Simulation summary

Crystal & Space group & Case & measured & Functional & Remark & Result \\
\hline
bismuth gallium oxide (BiGaO$_3$) & Pcca, No. 54 & Al at the Ga position, with 25% aluminum & - & DD-PBE0 & - & computed width of the largest electronic gap close to E$_F$ 3.703 eV; computed highest occupied to lowest unoccupied eigenvalue gap 3.703 eV \\
InSbCl$_6$ & P312, No. 149 & neutral He in an interstitial position, 24-site supercell & - & HISS & - & computed width of the largest electronic gap close to E$_F$ 4.155 eV; computed highest occupied to lowest unoccupied eigenvalue gap 4.155 eV \\
pseudo-hollandite TlCr$_5$S$_8$ & - & neutral S vacancy defect (site 1 of 4), 28-site supercell & - & DFT-r2SCAN & not the ground state & computed width of the largest electronic gap close to E$_F$ 0.527 eV; computed highest occupied to lowest unoccupied eigenvalue gap 0.025 eV \\
TeO2 & P212121 & Ni substituting for Te, 25% Ni & undoped TeO2 (amorphous): optical gap 3.44 eV & DFT-HSE06 & - & computed width of the largest electronic gap close to E$_F$ 2.167 eV; computed highest occupied to lowest unoccupied eigenvalue gap 2.167 eV; net spin magnetization integrated over the cell 2 μB; largest local spin magnetic moment μ$_{spin}$ 1.727 μB \\
BaAl2S4 & P4/nbm & - & BaAl2S4 (cubic, Pa-3): band gap 4.1 eV & PBE0-1/3 & - & computed width of the largest electronic gap close to E$_F$ 6.264 eV; computed highest occupied to lowest unoccupied eigenvalue gap 6.264 eV \\
CaGa4O7 & C2/c & P substituting for O (site 1 of 4), 1 in 14 & - & DD-r2SCANH & doubtful: the k-mesh, or the interpolation on it, may be too coarse & computed width of the largest electronic gap close to E$_F$ 1.023 eV; net spin magnetization integrated over the cell 0.000 μB; largest local spin magnetic moment μ$_{spin}$ 0.000 μB \\
barium indium oxide (Ba$_2$In$_2$O$_5$) & Pmm2, No. 25 & Cd at the In position (6-fold site), with 12.5% cadmium & Ba2In2O5 (Ima2): optical gap 2.94 eV (at an unstated temperature, by diffuse reflectance spectroscopy, on a polycrystal) & r2SCANh & doubtful: the k-mesh, or the interpolation on it, may be too coarse & computed width of the largest electronic gap close to E$_F$ 0.937 eV; net spin magnetization integrated over the cell 0.500 μB; largest local spin magnetic moment μ$_{spin}$ 0.093 μB \\
SrBeAsH & P3m1, No. 156 & - & - & DFT (LDA) & - & computed width of the largest electronic gap close to E$_F$ 1.359 eV; computed highest occupied to lowest unoccupied eigenvalue gap 1.359 eV \\
Cs$_3$Ag$_2$Cl$_3$Br$_2$ & Fmmm, No. 69 & - & - & DFT-HSE06 & - & computed width of the largest electronic gap close to E$_F$ 3.007 eV; computed highest occupied to lowest unoccupied eigenvalue gap 3.007 eV \\
β-GaS & P6$_3$/mmc, No. 194 & - & band gap 2.4 eV (approximate) & mBJ & - & computed width of the largest electronic gap close to E$_F$ 2.423 eV; computed highest occupied to lowest unoccupied eigenvalue gap 2.423 eV \\
Zn6S5Se & C222 & neutral Zn interstitial, 24-atom cell & - & N12 & - & computed width of the largest electronic gap close to E$_F$ 1.212 eV; computed highest occupied to lowest unoccupied eigenvalue gap 1.212 eV \\
KHTe & P1, No. 1 & Se at the Te position (3-fold site), with 25% selenium & - & HISS & - & computed width of the largest electronic gap close to E$_F$ 1.438 eV; computed highest occupied to lowest unoccupied eigenvalue gap 1.438 eV \\
promethium oxide (Pm$_2$O$_3$) & P-3m1, No. 164 & neutral O self-interstitial, 30-site supercell & - & DFT-HSE06 & 4f levels left out & computed width of the largest electronic gap close to E$_F$ 5.227 eV; computed highest occupied to lowest unoccupied eigenvalue gap 5.227 eV \\
eulytine (Bi$_4$Si$_3$O$_{12}$) & - & Se at the O position, site fraction 1/24 & undoped Bi4Si3O12 (I-43d): optical gap 4.35 eV (single crystal, transmission cut-off wavelength) & DFT-HSE06 & - & computed width of the largest electronic gap close to E$_F$ 4.335 eV; computed highest occupied to lowest unoccupied eigenvalue gap 4.335 eV \\
CaMoO4 & C2/c & Ge substituting for Mo, 1 in 4 & undoped CaMoO4 (tetragonal scheelite, I41/a): band gap 4.5 eV (single crystal, optical absorption) & DFT-HSE06 & - & computed width of the largest electronic gap close to E$_F$ 2.742 eV; computed highest occupied to lowest unoccupied eigenvalue gap 1.860 eV; net spin magnetization integrated over the cell 2 μB; largest local spin magnetic moment μ$_{spin}$ 0.762 μB \\
ordered CaSn$_{0.5}$Ge$_{0.5}$Se$_2$ & P2/m, No. 10 & - & - & DFT-HSE06 & - & computed width of the largest electronic gap close to E$_F$ 1.498 eV; computed highest occupied to lowest unoccupied eigenvalue gap 1.498 eV \\
hexagonal perovskite barium nickelate & - & beryllium substituting for nickel, 1/6 substitution & - & DFT-HSE06 & doubtful & computed width of the largest electronic gap close to E$_F$ 1.839 eV \\
AlB$_2$As$_3$ & I-4m2, No. 119 & Cd at the Al position, site fraction 1/9 & - & DFT-HSE06 & - & computed width of the largest electronic gap close to E$_F$ 0.917 eV; computed highest occupied to lowest unoccupied eigenvalue gap 0.000 eV \\
magnesium zinc oxide (Mg$_2$Zn$_5$O$_7$) & Immm, No. 71 & - & - & r2SCANh & - & computed width of the largest electronic gap close to E$_F$ 3.181 eV; computed highest occupied to lowest unoccupied eigenvalue gap 3.181 eV \\
ordered Sn$_{0.25}$Si$_{0.25}$Ge$_{0.5}$ & Pmc2$_1$, No. 26 & - & - & r2SCAN50 & - & computed width of the largest electronic gap close to E$_F$ 2.253 eV; computed highest occupied to lowest unoccupied eigenvalue gap 2.253 eV \\
AgGaSSe & I2$_1$2$_1$2$_1$, No. 24 & Sb at the Se position, with 10% antimony & AgGaSSe (alloy, I-42d): band gap 2.33 eV (nanostructure, UV-vis absorption edge extrapolation) & DFT-r2SCAN & - & computed width of the largest electronic gap close to E$_F$ 0.504 eV; computed highest occupied to lowest unoccupied eigenvalue gap 0.361 eV \\
ordered Sc$_{0.4}$Ga$_{0.2}$Al$_{0.4}$N & R-3m, No. 166 & - & - & HISS & - & computed width of the largest electronic gap close to E$_F$ 3.021 eV; computed highest occupied to lowest unoccupied eigenvalue gap 3.021 eV \\
lead tin telluride (Pb$_5$Sn$_3$Te$_8$) & Cmmm, No. 65 & neutral Sn vacancy defect (site 2 of 2), 32-site supercell & - & optB88-vdW & - & computed width of the largest electronic gap close to E$_F$ 0.258 eV; computed highest occupied to lowest unoccupied eigenvalue gap 0.000 eV \\
sodium silver hafnium sulfide (NaAg$_3$HfS$_4$) & P-43m, No. 215 & Hg at the Na position, site fraction 1/4 & - & DFT-PBEsol & - & computed width of the largest electronic gap close to E$_F$ 1.026 eV; computed highest occupied to lowest unoccupied eigenvalue gap 0.016 eV \\
SrYBS$_4$ & P2$_1$/m, No. 11 & neutral S-on-B antisite defect, 28-site supercell & - & r2SCAN+D3(BJ)-ATM & - & computed width of the largest electronic gap close to E$_F$ 0.998 eV; computed highest occupied to lowest unoccupied eigenvalue gap 0.649 eV \\
sodium yttrium diphosphate & P2$_{1}$, no. 4 & - & - & DFT-r2SCAN & - & computed width of the largest electronic gap close to E$_F$ 6.075 eV; computed highest occupied to lowest unoccupied eigenvalue gap 6.075 eV \\
ZrSe2 & Pca21 & S substituting for Se (4-fold site), 1 in 16 & undoped ZrSe2 (P-3m1): band gap 1.12 eV (single crystal, optical absorption) & HSE06@PBE & - & computed width of the largest electronic gap close to E$_F$ 1.514 eV; computed highest occupied to lowest unoccupied eigenvalue gap 1.514 eV \\
fergusonite YNbO$_4$ & C2/c, No. 15 & P at the O position (3-fold site), site fraction 1/16 & undoped YNbO4 (C2/c): band gap 4.1 eV & DFT-HSE06 & - & computed width of the largest electronic gap close to E$_F$ 1.435 eV; computed highest occupied to lowest unoccupied eigenvalue gap 1.435 eV; net spin magnetization integrated over the cell 1 μB; largest local spin magnetic moment μ$_{spin}$ 0.441 μB \\
GeSi11 & R3 & Sn substituting for Ge, 1 in 4 & - & GFN1-xTB (tight binding) & - & computed width of the largest electronic gap close to E$_F$ 0.380 eV; computed highest occupied to lowest unoccupied eigenvalue gap 0.380 eV \\
HfGe2Si3N8 & R-3m & Sn substituting for Si, 1 in 6 & - & GW (G₀W₀@HSE06) & - & computed width of the largest electronic gap close to E$_F$ 2.656 eV; computed highest occupied to lowest unoccupied eigenvalue gap 2.656 eV \\
Rb$_2$H$_2$SeO$_2$Cl$_4$ & Cmc2$_1$, No. 36 & - & - & DD-RSH-CAM & - & computed width of the largest electronic gap close to E$_F$ 5.244 eV; computed highest occupied to lowest unoccupied eigenvalue gap 5.244 eV \\
GaAl$_4$BN$_6$ & P3, No. 143 & - & - & DFT-HSE06 & - & computed width of the largest electronic gap close to E$_F$ 5.377 eV; computed highest occupied to lowest unoccupied eigenvalue gap 5.377 eV \\